r2SCAN gives CuTi2BSe2 (P3m1) a B$_0$ of 117 GPa.
r2SCAN predicts that Pd$_{12}$O$_6$BrCl$_{11}$ (P2$_1$) has a B$_0$ of 55 GPa.
r2SCAN predicts that ZnMn$_2$WN$_4$ (Pmn2$_1$) has a B$_0$ of 139 GPa.
r2SCAN predicts that Au$_2$SnS$_2$ (P2$_1$/c) has a B$_0$ of 12 GPa.
r2SCAN+rVV10 predicts that LaAl$_2$N$_3$ (Cmc2$_1$) has a B$_0$ of 162 GPa.
r2SCAN+rVV10 gives In$_4$Se$_2$S (Pnnm) a B$_0$ of 35 GPa.
r2SCAN+rVV10 gives Ba$_6$PdTi$_2$O$_{11}$ (Immm) a B$_0$ of 116 GPa.
r2SCAN+rVV10 gives BaIn$_2$P$_2$ (R$\bar{3}$m) a B$_0$ of 55 GPa.
r2SCAN gives MgZnNbO$_2$F$_3$ (Pmn2$_1$) a B$_0$ of 126 GPa.
r2SCAN gives Ti3Ta5 (P-4m2) a B$_0$ of 168 GPa.
r2SCAN gives HfNb2C3 (P-3m1) a B$_0$ of 289 GPa.
r2SCAN+rVV10 predicts that Ba$_2$CdTaO$_6$ (Fm$\bar{3}$m) has a B$_0$ of 132 GPa.
r2SCAN gives NaCaTi$_2$W$_2$Co$_4$GeAs$_5$ (Pm) a B$_0$ of 104 GPa.
r2SCAN+rVV10 predicts that Li$_3$Cu$_3$In$_6$Sn$_2$S$_{14}$ (P1) has a B$_0$ of 48 GPa.
r2SCAN gives HfMoTc$_2$ (Fm$\bar{3}$m) a B$_0$ of 247 GPa.
r2SCAN+rVV10 gives InSbSe (P3m1) a B$_0$ of 25 GPa.
r2SCAN gives CaLaCu$_2$O$_4$ (I4/mmm) a B$_0$ of 142 GPa.
r2SCAN predicts that YPt$_3$B (P4mm) has a B$_0$ of 195 GPa. When it is measured, the bulk modulus is 185 GPa (synchrotron powder XRD in a diamond anvil cell with He).
r2SCAN+rVV10 predicts that Ca$_2$YAsSe$_2$ (Immm) has a B$_0$ of 60 GPa.
r2SCAN gives Pb$_3$Ti$_4$SnW$_4$O$_{24}$ (P1) a B$_0$ of 114 GPa.
r2SCAN+rVV10 predicts that MnAlSi (I4mm) has a B$_0$ of 191 GPa.
r2SCAN gives TbBeGe (P6$_3$/mmc) a B$_0$ of 96 GPa.
r2SCAN+rVV10 gives Y$_2$O$_2$Se (P6$_3$/mmc) a B$_0$ of 122 GPa.
r2SCAN gives ErScZr$_2$Ru$_4$ (P4mm) a B$_0$ of 167 GPa.
r2SCAN gives Al$_2$TeS$_4$ (I4/m) a B$_0$ of 23 GPa.
LDA gives Ti$_2$Nb$_2$W$_2$Zn (I4mm) a B$_0$ of 188 GPa.
r2SCAN gives WTc$_4$Si$_3$ (I4/mcm) a B$_0$ of 280 GPa.
r2SCAN+rVV10 predicts that Hf$_2$VB$_6$ (P6/mmm) has a B$_0$ of 269 GPa.
r2SCAN+rVV10 predicts that Zn$_7$Al$_2$O$_{14}$H$_{14}$Br$_6$F$_4$ (P$\bar{1}$) has a B$_0$ of 38 GPa.
r2SCAN gives ThAl$_4$C$_4$ (P$\bar{3}$m1) a B$_0$ of 154 GPa.
r2SCAN gives MnAg7 (Fm-3m) a B$_0$ of 101 GPa.
r2SCAN gives ordered W$_{0.25}$Mo$_{0.75}$Re (C2) a B$_0$ of 331 GPa.